Calculations on ordered ZnSe₀.₅Te₀.₅ [P3m1] with PET-OMat-S (machine-learned potential) yield an atomic volume of 27 A^3/atom.
With PET-OMAD-S (machine-learned potential), we obtain for Ti₂Zr [I4/mmm] an atomic volume of 18 A^3/atom.
With DFT (PBE), we obtain for ordered TiSi₀.₅Ge₀.₅ [P2/m] (-1.5% equibiaxial strain in (001)) an atomic volume of 15 A^3/atom.
Calculations on MnCdTe₂ [Cm] with PET-OMat-S (machine-learned potential) yield an atomic volume of 34 A^3/atom.
Calculations on GaCuO₂ [P3m1] with SevenNet-0 (machine-learned potential) yield an atomic volume of 12 A^3/atom. Measurements on GaCuO2 (R-3m) find a volume of 11.32 Å³/atom (diffraction).
With PET-OMat-S (machine-learned potential), we obtain for PdCs₂C₂ [P3̄m1] an atomic volume of 30 A^3/atom. In the lab, it shows a volume of 29.02 Å³/atom (diffraction).
With DFT (PBEsol), we obtain for cubic Laves phase Pt₂Gd an atomic volume of 18 A^3/atom. When it is measured, the volume is 18.54 Å³/atom (diffraction).
Calculations on AlBiLa₂O₆ [P4/mmm] with PET-OMat-S (machine-learned potential) yield an atomic volume of 14 A^3/atom.